Calculated properties

| Crystal | Space group | System | Functional | Remark | Result | experiment |
|---|---|---|---|---|---|---|
| Mo4Se3Te5 | Pm | -3% biaxial strain in the (001) plane | GLLB-SC | doubtful | electron effective mass 0.45 electron masses | - |
| AlGaW4C2 | P-6m2 | -1% uniaxial deformation along [0001] | PBEsol | - | lattice constant a 3.017 Å; lattice constant c 13.28 Å; density 13.59 g/cm³; mean distance to the nearest neighbour 2.271 Å; shortest distance from W to its first shell of neighbours 2.113 Å; longest distance from W to its first shell of neighbours 2.113 Å | - |
| Nb2P5 | Pnma | biaxially strained by -0.5% in the (001) plane | PBE | - | density of states within about 0.4 eV of the Fermi level 0.361 states/eV per atom; energy relative to the unstrained cell 0.810 meV/atom; mean in-plane stress, positive in tension -1.558 GPa | - |
| Ge2ZrTiO8 | P-42m | - | HSEsol | - | calculated smallest direct gap 2.957 eV | - |
| In3AgNi | P3m1 | - | PW91 | - | density of states within about 0.2 eV of the Fermi level 0.287 states/eV per atom | - |
| GeSb2Se4 | I-4m2 | under 1.5 GPa | MACE-MPA-0 (machine-learned potential) | - | volume 25.8 Å³ per atom | - |
| cubic magnesium stannide | - | - | MACE-MPA-0 (machine-learned potential) | - | volume 25.9 Å³ per atom | volume = 25.73 Å³/atom (diffraction) |
| SnMnSe3 | R3 | -1% uniaxial deformation along [0001] | PBEsol | - | density of states within about 0.2 eV of the Fermi level 0.409 states/eV per atom; spin polarisation near the Fermi level 11.51 %; largest spin moment on one atom 3.854 μB | - |
| face-centered cubic hafnium | - | - | AM05 | - | density of states within about 0.2 eV of the Fermi level 1.398 states/eV per atom; mean Fermi velocity 4.880 10⁵ m/s; shear modulus (Hill average) 46.61 GPa; Young's modulus (Hill average) 123.0 GPa; elastic constant C11 146.5 GPa; elastic constant C12 97.73 GPa | Hf (P63/mmc): shear modulus = 55.8 GPa (single crystal, Hill average of measured single-crystal constants); Hf (hcp, P63/mmc): Young's modulus = 138 GPa (294 K) |
| CdBa3F8 | Pm-3m | - | PET-MAD-S 1.6 (machine-learned potential) | - | formation energy -3.74 eV per atom | - |
| Sn2ZnMgO6 | Pm | +1% uniaxial deformation along [010] | PBEsol | - | volume 11.8 Å³ per atom | - |
| BiCuTe2 | R3m | - | PET-MAD-S 1.6 (machine-learned potential) | - | volume 33.1 Å³ per atom | - |
| CdPd2Pt | C2/m | - | PBE | - | calculated band gap 0.00 eV | - |
| Co3RuSi8 | Cmmm | under biaxial strain of -2.25% in the (001) plane, other dimensions fixed | PBE | - | density of states within about 0.4 eV of the Fermi level 0.371 states/eV per atom | - |
| cobalt(II) oxide | Cmc21 | - | rigid-ion Morse (force field) | doubtful: it relaxed to a cell whose proportions differ from the given one's by over 8% | volume 12.0 Å³ per atom | CoO (Fm-3m): volume = 9.71 Å³/atom (diffraction) |
| GaP | R-3m | - | PBEsol | - | energy relative to the wurtzite structure 115.3 meV/atom | - |